Simulation summary

MACE-MPA-0 (machine-learned potential) gives intermetallic AgInBi₂ (P6̄m2) a G_Hill of 9.08 GPa, a Hill-averaged Young's modulus of 25.48 GPa, an elastic constant C11 of 48.84 GPa, an elastic constant C12 of 40.14 GPa, an elastic constant C13 of 38.45 GPa and an elastic constant C33 of 67.18 GPa. rigid-ion Morse (force field) gives the barium titanium tin oxide Ba₃Ti₂SnO₉ (Pmm2) (remark: doubtful) a G_Hill of 90.72 GPa, a Hill-averaged Young's modulus of 228.7 GPa, a ν (Hill average) of 0.261, a speed of sound (longitudinal, polycrystalline) of 6.595 km/s, an aggregate shear-wave velocity VS of 3.753 km/s and a Debye temperature from elastic constants of 525.0 K. PET-OMAD-S (machine-learned potential) gives SnSi₇C₈ (R3m) a G_Hill of 152.6 GPa, a Hill-averaged Young's modulus of 364.8 GPa, an elastic constant C11 of 425.6 GPa, an elastic constant C12 of 107.0 GPa, an elastic constant C13 of 58.70 GPa and an elastic constant C33 of 495.0 GPa. SevenNet-l3i5 (machine-learned potential) gives intermetallic FeCo₂Ni (P6̄m2) a G_Hill of 106.2 GPa, a Hill-averaged Young's modulus of 294.3 GPa, an elastic constant C11 of 540.5 GPa, an elastic constant C12 of 365.1 GPa, an elastic constant C13 of 325.1 GPa and an elastic constant C33 of 808.6 GPa. MACE-MPA-0 (machine-learned potential) predicts that the copper aluminum chromium selenide CuAlCr₂Se₆ (R3) has a G_Hill of 15.77 GPa, a Hill-averaged Young's modulus of 41.62 GPa, an elastic constant C11 of 87.15 GPa, an elastic constant C12 of 30.11 GPa, an elastic constant C13 of 21.44 GPa and an elastic constant C33 of 45.89 GPa. SevenNet-0 (machine-learned potential) gives Mg₃SeTe₂ (I4̄m2) a G_Hill of 13.99 GPa, a Hill-averaged Young's modulus of 37.43 GPa, an elastic constant C11 of 61.79 GPa, an elastic constant C12 of 21.28 GPa, an elastic constant C13 of 32.00 GPa and an elastic constant C33 of 51.53 GPa. As measured, ZrO2 (phase not stated) has a shear modulus of 95 GPa (ceramic, 298 K, dense, CaO-stabilised), a Young's modulus of 200 GPa, a Poisson's ratio of 0.31 (298 K), a longitudinal speed of sound of 7020 m/s (ceramic, sample density 5.70 g/cm3) and a transverse speed of sound of 3660 m/s (ceramic, sample density 5.70 g/cm3). rigid-ion Morse (force field) gives anatase-type ZrO2 (I41/amd) a G_Hill of 69.06 GPa, a Hill-averaged Young's modulus of 185.9 GPa, a relative energy vs. the P21/c polymorph of 43.11 meV per atom, a ν (Hill average) of 0.346, a speed of sound (longitudinal, polycrystalline) of 7.828 km/s and an aggregate shear-wave velocity VS of 3.798 km/s. CHGNet 0.3.0 (machine-learned potential) gives the sodium cobalt iron fluoride Na₂CoFeF₆ (C2/m) a G_Hill of 8.78 GPa, a Hill-averaged Young's modulus of 24.59 GPa, a ν (Hill average) of 0.400, a speed of sound (longitudinal, polycrystalline) of 3.760 km/s, an aggregate shear-wave velocity VS of 1.534 km/s and a Debye temperature from elastic constants of 224.4 K. DFT (PBE) predicts that Ba₂YbSbO₆ (Fm3̄m) (remark: 4f levels left out) has a G_Hill of 86.05 GPa, a Hill-averaged Young's modulus of 212.8 GPa, an elastic constant C11 of 262.5 GPa, an elastic constant C12 of 70.80 GPa and an elastic constant C44 of 80.08 GPa. DFT (PBE) predicts that GeTiO₄ (Cmmm) has a G_Hill of 116.5 GPa, a Hill-averaged Young's modulus of 293.4 GPa, a ν (Hill average) of 0.260, a speed of sound (longitudinal, polycrystalline) of 8.488 km/s and an aggregate shear-wave velocity VS of 4.836 km/s. Measurements on CdTe (F-43m) find a shear modulus of 14.2 GPa. Measurements on CdTe (cubic, F-43m) find a Young's modulus of 36.52 GPa. DFT (PBEsol) predicts that wurtzite cadmium telluride (P6₃mc) has a G_Hill of 13.81 GPa, a Hill-averaged Young's modulus of 37.33 GPa, an elastic constant C11 of 61.13 GPa, an elastic constant C12 of 35.11 GPa and an elastic constant C13 of 28.18 GPa. PET-OMat-S (machine-learned potential) gives intermetallic Y₂CuGa₈ (P4/mmm) a G_Hill of 32.89 GPa, a Hill-averaged Young's modulus of 84.51 GPa, an elastic constant C11 of 106.1 GPa, an elastic constant C12 of 41.03 GPa, an elastic constant C13 of 43.84 GPa and an elastic constant C33 of 120.0 GPa. PET-OMat-S (machine-learned potential) gives PtNiGeSi (P4mm) a G_Hill of 48.69 GPa, a Hill-averaged Young's modulus of 131.7 GPa, an elastic constant C11 of 168.2 GPa, an elastic constant C12 of 138.8 GPa, an elastic constant C13 of 113.5 GPa and an elastic constant C33 of 291.8 GPa. PET-OMat-S (machine-learned potential) predicts that the platinum palladium nickel germanide PtPdNi₂Ge₄ (Pm) has a G_Hill of 42.10 GPa, a Hill-averaged Young's modulus of 113.5 GPa, a ν (Hill average) of 0.348, a speed of sound (longitudinal, polycrystalline) of 4.335 km/s, an aggregate shear-wave velocity VS of 2.094 km/s and a Debye temperature from elastic constants of 282.0 K. DFT (PBE) predicts that the barium potassium sulfide BaK₂S₂ (P3̄m1) has a G_Hill of 12.96 GPa, a Hill-averaged Young's modulus of 33.14 GPa, an elastic constant C11 of 44.95 GPa, an elastic constant C12 of 18.83 GPa and an elastic constant C13 of 17.79 GPa. MACE-MPA-0 (machine-learned potential) predicts that the barium strontium zirconium oxide BaSrZr₂O₆ (Fm3̄m) (in the BaSrTi₂O₆ lattice) has a G_Hill of 133.7 GPa, a Hill-averaged Young's modulus of 350.4 GPa, an elastic constant C11 of 603.5 GPa, an elastic constant C12 of 160.7 GPa, an elastic constant C44 of 94.21 GPa and a ν (Hill average) of 0.310. DFT (PBEsol) predicts that cubic cesium strontium bromide (Pm3̄m) has a G_Hill of 8.70 GPa, a Hill-averaged Young's modulus of 22.64 GPa, an elastic constant C11 of 46.40 GPa, an elastic constant C12 of 5.23 GPa and an elastic constant C44 of 4.46 GPa. Measurements on Sn (I41/amd) find a Young's modulus of 50 GPa (293 K, annealed). Measurements on Sn (tetragonal, I41/amd) find a shear modulus of 20.4 GPa (polycrystal). DFT (PBE) predicts that Sn (Pm-3m) has a G_Hill of 12.31 GPa, a Hill-averaged Young's modulus of 33.97 GPa, an elastic constant C11 of 110.0 GPa, an elastic constant C12 of 15.79 GPa and an elastic constant C44 of 2.61 GPa. PET-OMAD-S (machine-learned potential) gives Pb4SnTe5 (I4/mmm) a G_Hill of 20.52 GPa, a Hill-averaged Young's modulus of 52.82 GPa, an elastic constant C11 of 69.36 GPa, an elastic constant C12 of 51.81 GPa, an elastic constant C13 of 3.14 GPa and an elastic constant C33 of 117.4 GPa. DFT (PBEsol) predicts that the indium gallium phosphide InGaP₂ (P3m1) has a G_Hill of 39.38 GPa, a Hill-averaged Young's modulus of 100.1 GPa, an elastic constant C11 of 127.1 GPa, an elastic constant C12 of 48.52 GPa and an elastic constant C13 of 36.87 GPa. MACE-MPA-0 (machine-learned potential) predicts that the cesium indium bismuth chloride Cs₂InBiCl₆ (P4/mmm) has a G_Hill of 6.66 GPa, a Hill-averaged Young's modulus of 17.94 GPa, an elastic constant C11 of 49.78 GPa, an elastic constant C12 of 6.67 GPa, an elastic constant C13 of 6.90 GPa and an elastic constant C33 of 37.42 GPa. MACE-MPA-0 (machine-learned potential) predicts that LiInSe₂ (lithium indium selenide) (P3m1) has a G_Hill of 11.95 GPa, a Hill-averaged Young's modulus of 31.55 GPa, an elastic constant C11 of 54.09 GPa, an elastic constant C12 of 29.40 GPa, an elastic constant C13 of 13.43 GPa and an elastic constant C33 of 46.69 GPa. SevenNet-0 (machine-learned potential) predicts that the iron manganese boride FeMnB₂ (Amm2) has a G_Hill of 88.50 GPa, a Hill-averaged Young's modulus of 235.4 GPa, a ν (Hill average) of 0.330, a speed of sound (longitudinal, polycrystalline) of 7.192 km/s, an aggregate shear-wave velocity VS of 3.623 km/s and a Debye temperature from elastic constants of 600.9 K. DFT (PBEsol) predicts that the lutetium silver vanadium oxide LuAgV₄O₁₂ (P1̄) has a G_Hill of 22.82 GPa, a Hill-averaged Young's modulus of 56.26 GPa, a ν (Hill average) of 0.233, a speed of sound (longitudinal, polycrystalline) of 3.913 km/s and an aggregate shear-wave velocity VS of 2.310 km/s. Measurements on FeAl (Pm-3m) find a Young's modulus of 263 GPa (ordered bcc). EAM (force field) predicts that CsCl-type iron monoaluminide has a G_Hill of 38.48 GPa, a Hill-averaged Young's modulus of 99.44 GPa, an elastic constant C11 of 103.9 GPa, an elastic constant C12 of 67.58 GPa, an elastic constant C44 of 63.33 GPa and a ν (Hill average) of 0.292. In experiments on KI (Fm-3m), the shear modulus is 6.2 GPa (cubic), the Young's modulus is 14 GPa, the C11 is 27.1 GPa (ultrasonic pulse technique), the C12 is 4.3 GPa (adiabatic), the C44 is 3.69 GPa (fcc, single crystal, 300 K, adiabatic, ultrasonic) and the Poisson's ratio is 0.265 (298.15 K). PET-OMAD-S+D3(BJ) (machine-learned potential) predicts that KI (potassium iodide) (Fm3̄m) has a G_Hill of 6.40 GPa, a Hill-averaged Young's modulus of 16.89 GPa, an elastic constant C11 of 39.55 GPa, an elastic constant C12 of 3.63 GPa, an elastic constant C44 of 2.65 GPa and a ν (Hill average) of 0.320. PET-OMat-S (machine-learned potential) predicts that intermetallic RhCo (P3m1) (remark: not the ground state) has a G_Hill of 110.7 GPa, a Hill-averaged Young's modulus of 281.4 GPa, an elastic constant C11 of 373.6 GPa, an elastic constant C12 of 138.1 GPa, an elastic constant C13 of 109.7 GPa and an elastic constant C33 of 387.1 GPa. In the lab, SnO2 (P42/mnm) shows a shear modulus of 101.7 GPa and a Young's modulus of 263 GPa (298 K). In the lab, SnO2 (cassiterite, P42/mnm) shows a longitudinal speed of sound of 6.95 km/s and a transverse speed of sound of 3.4 km/s (mean value for mineral). In the lab, SnO2 (rutile, P42/mnm) shows a Poisson's ratio of 0.294 (298 K, Hill average from single-crystal constants, ultrasonic pulse). optB88-vdW gives scrutinyite-type stannic oxide a G_Hill of 67.15 GPa, a Hill-averaged Young's modulus of 175.7 GPa, a ν (Hill average) of 0.308, a speed of sound (longitudinal, polycrystalline) of 6.055 km/s and an aggregate shear-wave velocity VS of 3.187 km/s. SevenNet-l3i5 (machine-learned potential) predicts that Sn₂GeSi₅ (P3m1) has a G_Hill of 29.65 GPa, a Hill-averaged Young's modulus of 76.00 GPa, an elastic constant C11 of 99.03 GPa, an elastic constant C12 of 39.80 GPa, an elastic constant C13 of 33.20 GPa and an elastic constant C33 of 112.2 GPa. MACE-MPA-0 (machine-learned potential) gives Be2TaVGa2 (P-6m2) a G_Hill of 101.6 GPa, a Hill-averaged Young's modulus of 251.2 GPa, an elastic constant C11 of 297.7 GPa, an elastic constant C12 of 75.86 GPa, an elastic constant C13 of 123.3 GPa and an elastic constant C33 of 199.6 GPa. In experiments on InN (P63mc), the nanoindentation hardness is 8.8 GPa (295 K, nanoindentation on the basal faces). PET-OMAD-S (machine-learned potential) gives InN (indium(III) nitride) (F4̄3m) a G_Hill of 51.68 GPa, a Hill-averaged Young's modulus of 136.9 GPa, an energy relative to wurtzite of 8.01 meV per atom, a ν (Hill average) of 0.325, an estimated Vickers hardness (empirical correlation) of 7.803 GPa and a speed of sound (longitudinal, polycrystalline) of 5.383 km/s. MACE-MPA-0 (machine-learned potential) gives YAlSi₂O₇ (C2) a G_Hill of 72.47 GPa, a Hill-averaged Young's modulus of 188.1 GPa, a ν (Hill average) of 0.298, a speed of sound (longitudinal, polycrystalline) of 8.136 km/s, an aggregate shear-wave velocity VS of 4.368 km/s and a Debye temperature from elastic constants of 647.3 K.